First-principles data

BaCaGeO₄ (space group P2₁/m, #11) by DFT-r2SCAN => elastic constant C46 -5.8 GPa
Mn₂HfGe₄O₁₂ (space group P4/nbm, #125) by DFT-HSE06 => magnitude of the largest Mn magnetic moment within atomic spheres 4.23 μ_B
KSbP2Se6 (space group P21) by r2SCAN+rVV10 => volume 27 Å³ per atom; vs experiment: volume 27.52 Å³/atom (diffraction)
Ti₃Ni₂Rh (space group P2/m, #10) by DFT-r2SCAN => real relative permittivity (n² − k²) at 633 nm 1.5, imaginary relative permittivity (2nk) at 633 nm 18
C₁₃H₈BrNOS (space group P2₁, #4) by r2SCAN + SOC => spin splitting of the valence band 0.00 meV, spin-splitting energy ΔE (CB) 0.00 meV
Cu₃SbSe₄ (space group Pmn2₁, #31) by DFT-r2SCAN => modulus of rigidity 24.3 GPa, Young's modulus of elasticity 64.8 GPa, lateral contraction ratio ν 0.33, crystallographic density Dx 5.77 g/cm3, hydrostatic bulk modulus 64.5 GPa, Ranganathan–Ostoja-Starzewski anisotropy index 0.30; vs experiment: Cu3SbSe4 (I-42m): shear modulus 19 GPa (298 K), Young's modulus 53 GPa (298 K), Poisson's ratio 0.3 (polycrystal, 96.6% dense, 295 K, from measured sound velocities); Cu3SbSe4 (stannite type, I-42m): density 5.77 g/cm³ (298 K)
CrHfTe₄ (space group P2/m, #10) by r2SCAN+rVV10 => log-log slope of magnetic moment versus volume 0.30, hydrostatic bulk modulus 30.9 GPa
NaZnCl₃ (space group C2/c, #15) by r2SCAN+rVV10 => E_above_hull 32 meV per atom, E_coh per atom 3.04 eV/atom, crystallographic density Dx 2.59 g/cm3